First-principles data

| Crystal | Space group | Case | Functional | Result | experimental value |
|---|---|---|---|---|---|
| delta-HfN | - | +1.6% uniaxial strain along [110], other dimensions held | DFT-PBE | density of states within about 0.2 eV of the Fermi level 0.315 states/eV per atom; mean Fermi velocity 10.49 10⁵ m/s; Drude plasma energy (mean over directions) 9.017 eV; resistivity times mean free path, ρλ (mean over directions) 6.649 10⁻¹⁶ Ω m²; energy relative to the unstrained cell 4.141 meV/atom; uniaxial stress, positive in tension 7.075 GPa | HfN (Fm-3m): plasma energy 8.09 eV (film, 295 K, Drude-Lorentz fit to published optical spectra) |
| rock-salt TiC | - | -1.5% uniaxial strain along [111] | DFT-PBEsol | density of states within about 0.2 eV of the Fermi level 0.150 states/eV per atom; Drude plasma energy (mean over directions) 3.608 eV; Drude plasma energy (in the basal plane) 3.525 eV; Drude plasma energy (along c) 3.768 eV; resistivity times mean free path, ρλ (mean over directions) 23.82 10⁻¹⁶ Ω m²; resistivity times mean free path, ρλ (in the basal plane) 25.28 10⁻¹⁶ Ω m² | - |
| AlCuAg | No. 216 | on the lattice of RuCuAl | DFT (LDA) | density of states within about 0.2 eV of the Fermi level 0.347 states/eV per atom; mean Fermi velocity 12.20 10⁵ m/s | - |
| C15 Ir2Y | No. 227 | - | DFT (r2SCAN) | density of states within about 0.2 eV of the Fermi level 0.559 states/eV per atom | - |
| AlPtTi2 | No. 139 | - | DFT (LDA) | density of states within about 0.2 eV of the Fermi level 1.193 states/eV per atom; mean Fermi velocity 3.338 10⁵ m/s | - |
| 4H-Ag | No. 194 | -4.5% biaxial strain in the (0001) plane | DFT-PBEsol | density of states within about 0.2 eV of the Fermi level 0.260 states/eV per atom; mean Fermi velocity 14.03 10⁵ m/s; Drude plasma energy (mean over directions) 9.303 eV; Drude plasma energy (in the basal plane) 9.403 eV; Drude plasma energy (along c) 9.098 eV; resistivity times mean free path, ρλ (mean over directions) 8.123 10⁻¹⁶ Ω m² | unstrained Ag (Fm-3m): plasma energy 9.2 eV (optical constants), plasma energy 9.2 eV (Drude fit with constant interband permittivity) |
| TiMoN2 | No. 160 | on the lattice of HfTiN2 | DFT (LDA) | density of states within about 0.2 eV of the Fermi level 0.594 states/eV per atom; mean Fermi velocity 3.113 10⁵ m/s | - |
| CsN2 | No. 139 | - | DFT-PBE | density of states within about 0.2 eV of the Fermi level 0.662 states/eV per atom; mean Fermi velocity 3.643 10⁵ m/s | - |